Task: estimate the r²SCAN+D3 result for monoclinic PH3Cl3Br in Cm.
Answer: average volume per atom 19.2 A^3/atom

Q: What does r²SCAN+rVV10 give for monoclinic Al3In2SbAs4 in C2?
A: The average volume per atom is 25.8 A^3/atom.

Q: What does DFT-r2SCAN give for tetragonal Ba2SiP4 in I-42d?
A: The average volume per atom is 26.1 A^3/atom.

Q: What does DFT-r2SCAN give for orthorhombic V4LiO5 in Immm?
A: The average volume per atom is 9.3 A^3/atom.

Task: estimate the DFT-r2SCAN result for orthorhombic NiMg4SiH4 in Amm2.
Answer: average volume per atom 13.3 A^3/atom

Q: What does DFT-HSE06 give for monoclinic V4HO5 in C2?
A: The average volume per atom is 10.0 A^3/atom.

Q: What does DFT-r2SCAN give for hexagonal Mn4AsTe3 in P-6m2?
A: The average volume per atom is 22.7 A^3/atom.

Task: estimate the r²SCAN+rVV10 result for Rb2HfOF4 in P4/mmm.
Answer: average volume per atom 19.6 A^3/atom

Task: estimate the r²SCAN+U result for tetragonal GaMnLiF6 in P42nm.
Answer: average volume per atom 11.3 A^3/atom

Task: estimate the DFT-r2SCAN result for Ac2O2Te in P-3m1.
Answer: average volume per atom 25.1 A^3/atom

Q: What does r²SCAN+rVV10 give for TiP-type HfAs?
A: The average volume per atom is 19.6 A^3/atom.

Q: What does r²SCAN+rVV10 give for monoclinic ReCl5 in C2/c?
A: The average volume per atom is 23.9 A^3/atom.

Q: What does DFT-PBE give for hexagonal Pt5La in P6/mmm?
A: The average volume per atom is 19.0 A^3/atom.
When it is measured, the volume is 18.42 Å³/atom (diffraction).

Task: estimate the DFT-r2SCAN result for trigonal Mo2VN3 in P3m1.
Answer: average volume per atom 9.5 A^3/atom

Task: estimate the r²SCAN+D4 result for orthorhombic C5H8N2Cl2 in Cmcm.
Answer: average volume per atom 11.0 A^3/atom

Q: What does DFT-PBE give for cubic GaCoNbLi in F-43m?
A: The average volume per atom is 13.0 A^3/atom.

Q: What does DFT-PBEsol give for trigonal BiAgTe2 in P3m1?
A: The average volume per atom is 31.8 A^3/atom.
In the lab, BiAgTe2 (P-3m1) shows a volume of 29.89 Å³/atom (diffraction).

Task: estimate the DFT-r2SCAN result for ReRuAl2 in P4/nmm.
Answer: average volume per atom 13.8 A^3/atom

Task: estimate the DFT-r2SCAN result for tetragonal ZnPtC4N4 in P42/mcm.
Answer: average volume per atom 19.3 A^3/atom

Task: estimate the DFT-r2SCAN result for Co2SeS3 in Pm.
Answer: average volume per atom 15.2 A^3/atom

Q: What does DFT-r2SCAN give for hexagonal GaV4C3 in P63/mmc?
A: The average volume per atom is 10.3 A^3/atom.

Q: What does DFT-r2SCAN give for tetragonal Nb2Na5KO8 in P-4?
A: The average volume per atom is 16.8 A^3/atom.

Q: What does DFT-r2SCAN give for Sr3Be2O5 in P21/c?
A: The average volume per atom is 13.9 A^3/atom.

Task: estimate the r²SCAN+rVV10 result for CsCuTe4 in P21/c.
Answer: average volume per atom 35.4 A^3/atom

Q: What does DFT-r2SCAN give for orthorhombic TiZr3As2 in Pmn21?
A: The average volume per atom is 18.9 A^3/atom.

Q: What does DFT-r2SCAN give for KHS in P4/nmm?
A: The average volume per atom is 22.5 A^3/atom.

Task: estimate the DFT-PBE result for monoclinic TaCrCeO6 in Cm.
Answer: average volume per atom 13.3 A^3/atom

Q: What does r²SCAN+D4 give for triclinic NH4HPCl3 in P-1?
A: The average volume per atom is 15.2 A^3/atom.

Q: What does r²SCAN+rVV10 give for rhombohedral HgSe in R-3c?
A: The average volume per atom is 37.2 A^3/atom.
Experimentally, HgSe (F-43m) has a volume of 28.15 Å³/atom (diffraction).

Q: What does DFT-PBE give for cubic Ga4SbAs3 in P-43m?
A: The average volume per atom is 25.2 A^3/atom.

Task: estimate the DFT-PBE result for hexagonal Hg2Ce in P6/mmm.
Answer: average volume per atom 25.4 A^3/atom
In the lab, Hg2Ce (P6/mmm) shows a volume of 24.96 Å³/atom (diffraction).

Q: What does r²SCAN+U give for orthorhombic Co3Ca5O8 in F222?
A: The average volume per atom is 12.1 A^3/atom.